DFT results

According to PET-OMAD-S+D3(BJ) (machine-learned potential), triclinic C6H8O4 in P1 has a volume of 8.5 Å³/atom. In the lab, C6H8O4 (P1) shows a volume of 9.21 Å³/atom (293 K, diffraction).